Relaxed structures from a DFT study of ZnTe (F-43m) with N on 3.12% of the Te sites (5.6×10²⁰ cm⁻³); periodic array of neutral dopants, at the undoped r2SCAN+rVV10 lattice

They can include metastable forms, forms that only their symmetry keeps from distorting, and reference structures, such as a clean host or a free molecule. Many lattices were held, and may come from another functional.

A doped cell (1 N, 31 Te and 32 Zn atoms), relaxed in r2SCAN on the undoped crystal's lattice:
64
Lattice="12.1628 0 0 0 12.1628 0 0 0 12.1628" pbc="T T T"
Te 1.524 1.523 1.52
Te 7.604 1.52 1.52
Te 4.553 4.553 1.521
Te 10.656 4.551 1.518
Te 1.521 7.604 1.519
Te 7.605 7.604 1.519
Te 4.551 10.655 1.518
Te 10.656 10.657 1.52
Zn 9.132 6.079 3.045
Zn 6.081 9.131 3.045
Zn 3.04 0.003 3.073
Zn 9.171 0.026 3.086
Zn 0.006 3.041 3.072
Zn 6.039 3.018 3.083
Zn 3.018 6.04 3.083
Zn 0.024 9.169 3.084
Te 7.603 4.553 4.57
Te 4.553 7.602 4.57
Te 10.656 7.605 4.573
Te 7.606 10.657 4.572
Te 4.467 1.55 4.656
Te 10.742 1.496 4.658
Te 1.552 4.466 4.657
Te 1.495 10.74 4.656
Zn 6.05 0.004 6.084
Zn 9.155 3.042 6.083
Zn 0.004 6.05 6.082
Zn 6.039 6.039 6.104
Zn 3.042 9.156 6.08
Zn 9.17 9.17 6.106
Zn 0.376 0.377 6.455
Zn 2.671 2.669 6.454
N 1.522 1.523 7.599
Te 7.603 1.523 7.601
Te 4.467 4.467 7.573
Te 10.742 4.466 7.628
Te 1.523 7.603 7.6
Te 7.605 7.604 7.601
Te 4.465 10.741 7.628
Te 10.742 10.743 7.575
Zn 2.667 0.376 8.745
Zn 0.379 2.669 8.747
Zn 9.156 0.005 9.12
Zn 6.049 3.04 9.12
Zn 9.17 6.037 9.097
Zn 3.041 6.051 9.118
Zn 0.005 9.156 9.118
Zn 6.038 9.169 9.097
Te 4.466 1.493 10.544
Te 10.742 1.551 10.544
Te 1.496 4.467 10.546
Te 1.55 10.742 10.543
Te 7.605 4.551 10.63
Te 4.551 7.605 10.63
Te 10.656 7.602 10.629
Te 7.603 10.656 10.63
Zn 0.005 0.006 12.129
Zn 6.038 0.024 12.117
Zn 3.044 3.041 12.129
Zn 9.169 3.018 12.118
Zn 0.025 6.038 12.116
Zn 3.017 9.17 12.116
Zn 6.079 6.079 12.154
Zn 9.131 9.13 12.155
